Computed values

| formula | symmetry | system | functional | remark | computed bandgap energy [eV] | experimental value |
|---|---|---|---|---|---|---|
| GaN | - | (10-10) face, t_film = 8.3 Å | HSE06@PBE | - | 2.8 | bulk GaN (2H, P63mc): band gap 3.39 eV (direct) |
| Hf4CN2 | I-4m2 | - | DFT-PBE | - | 0.0 | - |
| MgZn4Te5 | R3m | - | DFT (r2SCAN) | - | 1.8 | - |
| Sn3GeSi8 | C2 | - | DFT (LDA) | doubtful: it relaxed to a cell whose proportions differ from the given one's by over 8% | 0.2 | - |
| FeAlF5 | Immm | (100) face, t_film = 5.4 Å | DFT-PBE | doubtful: the gap is so narrow that the bands may be crossed or inverted | 0.0 | - |
| ordered Na0.75Li0.25Br0.5Cl0.5 | Cmm2 | - | DFT-PBEsol | - | 4.2 | - |
| K2HgO2 | I4/mmm | (100) face, t_film = 7.8 Å | DFT-PBE | - | 1.3 | - |
| Pb2SSe | R-3m | - | hybrid DFT (HSE06) | - | 0.7 | PbS0.5Se0.5 (alloy, Fm-3m): band gap 0.33 eV (300 K) |
| ordered K0.5Na0.5I | R-3m | (11-20) face, t_film = 9.4 Å | hybrid DFT (HSE06) | - | 4.4 | - |
| ordered Hf0.5Zr0.5Si0.5Ge0.5O4 | I-4 | - | DFT-PBEsol | - | 4.0 | - |
| KRbNO8Br | F222 | - | DFT-PBE | - | 0.0 | - |
| ordered Sc0.5Ga0.5N | P3m1 | (11-20) face, t_film = 5.1 Å | DFT (LDA) | - | 1.4 | - |
| ordered Ga0.5Al0.5As | R3m | (11-20) face, t_film = 4.0 Å | DFT (r2SCAN) | - | 2.1 | - |
| rhombohedral MoS2 | - | two-dimensional structure, 3-layer stack | PBE0@PBE | - | 2.2 | - |
| Sc2TiSiO7 | Cm | - | DFT-PBE | - | 4.0 | - |
| pyrite-type CdS2 | Pa-3 | (001) surface, 9.4 Å film | HSE06@PBE | - | 2.0 | - |
| rocksalt CsI | - | (001) face, t_film = 15.3 Å | HSE06@PBE | - | 4.9 | bulk CsI (Pm-3m): band gap 6.2 eV |
| TaRu2Al | P4/mmm | (110) face, t_film = 6.6 Å | DFT-PBE | - | 0.0 | - |
| ordered Al0.25In0.5Ga0.25N | Pm | - | DFT (LDA) | - | 0.8 | - |
| In2GeSiO7 | Cm | - | DFT (r2SCAN) | - | 3.2 | - |
| ordered Ga0.5Al0.5Sb0.25P0.75 | P3m1 | - | PBE+D3(BJ) | - | 0.0 | - |
| ordered Cd0.25Mg0.75S0.75Se0.25 | R3m | - | r2SCAN+rVV10 | - | 2.9 | - |
| LiCa | P4/mmm | - | DFT-PBE | - | 0.0 | - |
| ZrO2 | P42/nmc | (100) surface, 5.4 Å film | DFT (LDA) | - | 2.5 | bulk ZrO2 (tetragonal, P42/nmc): band gap 5.8 eV |